Simulation summary

## PbSiGe2 (space group P3m1)
optB88-vdW results
density of electronic states g(E) within roughly 0.2 eV on either side of the Fermi level: 0.182 states/eV per atom

## V2WS6, freestanding sheet
DFT (PBE) results
density of electronic states g(E) within roughly 0.2 eV on either side of the Fermi level: 0.514 states/eV per atom
spin polarization near the Fermi level: 14.91 %
maximum local spin moment: 0.257 μ_B

## Heusler Ni2MnGe (space group Fm-3m)
optB88-vdW results
density of electronic states g(E) within roughly 0.2 eV on either side of the Fermi level: 0.689 states/eV per atom
avg. Fermi velocity vF: 3.916 10⁵ m/s
spin polarization near the Fermi level: -26.48 %
maximum local spin moment: 3.260 μ_B

## Pd4ZrCaP4 (space group C2/m), biaxially strained by -1% in the (100) plane
DFT (PBE) results
density of electronic states g(E) within roughly 0.2 eV on either side of the Fermi level: 0.345 states/eV per atom
strain energy per atom: 1.456 meV/atom
mean in-plane normal stress in the tension-positive convention: -1.409 GPa

## Cu2Al3 (space group P-3m1)
DFT (PBE) results
density of electronic states g(E) within roughly 0.2 eV on either side of the Fermi level: 0.272 states/eV per atom
orientationally averaged unscreened plasma frequency: 6.221 eV
ħω_p,ab: 6.395 eV
bare c-axis plasma frequency ωp,c: 5.858 eV
product of resistivity and electron mean free path, averaged over directions: 12.46 10⁻¹⁶ Ω m²
bulk resistivity × MFP, basal plane: 12.13 10⁻¹⁶ Ω m²

## Cu2MgS2Se (space group P3m1)
optB88-vdW results
density of electronic states g(E) within roughly 0.2 eV on either side of the Fermi level: 0.707 states/eV per atom

## ordered Sn0.25Si0.75 (space group R3m), lattice parameters set to GeSi3 values
r2SCAN meta-GGA results
density of electronic states g(E) within roughly 0.2 eV on either side of the Fermi level: 0.082 states/eV per atom

## SrRuO3 (space group Imma)
DFT (PBEsol) results
density of electronic states g(E) within roughly 0.2 eV on either side of the Fermi level: 0.472 states/eV per atom
spin polarization near the Fermi level: -25.64 %
maximum local spin moment: 0.965 μ_B
experimental value: SrRuO3 (Pnma): ordered moment 1.4 μB (for Ru, neutron powder diffraction)

## MnCoPtNi (space group Pmmm), -0.75% biaxial strain in the (100) plane
WC results
density of electronic states g(E) within roughly 0.2 eV on either side of the Fermi level: 1.100 states/eV per atom
avg. Fermi velocity vF: 2.583 10⁵ m/s
spin polarization near the Fermi level: 33.97 %
maximum local spin moment: 2.815 μ_B

## CuCo (space group P-6m2)
WC results
density of electronic states g(E) within roughly 0.2 eV on either side of the Fermi level: 1.022 states/eV per atom
avg. Fermi velocity vF: 3.144 10⁵ m/s
spin polarization near the Fermi level: -65.62 %
maximum local spin moment: 1.588 μ_B

## MoVN2 (space group P63/mmc), biaxially strained by -1.6% in the (0001) plane
DFT (PBE) results
density of electronic states g(E) within roughly 0.2 eV on either side of the Fermi level: 0.286 states/eV per atom
strain energy per atom: 11.33 meV/atom
mean in-plane normal stress in the tension-positive convention: -12.43 GPa

## Ni4Pt2FeCo (space group Pmmm), +1.6% equibiaxial strain in (001), other strain components zero
DFT-LDA results
density of electronic states g(E) within roughly 0.2 eV on either side of the Fermi level: 1.353 states/eV per atom
spin polarization near the Fermi level: -62.76 %
maximum local spin moment: 2.776 μ_B
strain energy per atom: 9.443 meV/atom
mean in-plane normal stress in the tension-positive convention: 8.145 GPa

## NbWS2Se2 (space group P3m1)
LDA+SOC results
density of electronic states g(E) within roughly 0.2 eV on either side of the Fermi level: 0.467 states/eV per atom

## WVO5 (space group I4mm), lattice parameters set to IrWO5 values
DFT-LDA results
density of electronic states g(E) within roughly 0.2 eV on either side of the Fermi level: 0.339 states/eV per atom

## B2 W0.5Mo0.5 (space group Pm-3m), pressurized to 6 GPa
WC results
density of electronic states g(E) within roughly 0.2 eV on either side of the Fermi level: 0.510 states/eV per atom
avg. Fermi velocity vF: 6.567 10⁵ m/s

## NiFe2MnB2 (space group Fmm2), +5.4% shear, axes [100] and [010]
r2SCAN meta-GGA results
density of electronic states g(E) within roughly 0.2 eV on either side of the Fermi level: 0.549 states/eV per atom
spin polarization near the Fermi level: -10.74 %
maximum local spin moment: 2.541 μ_B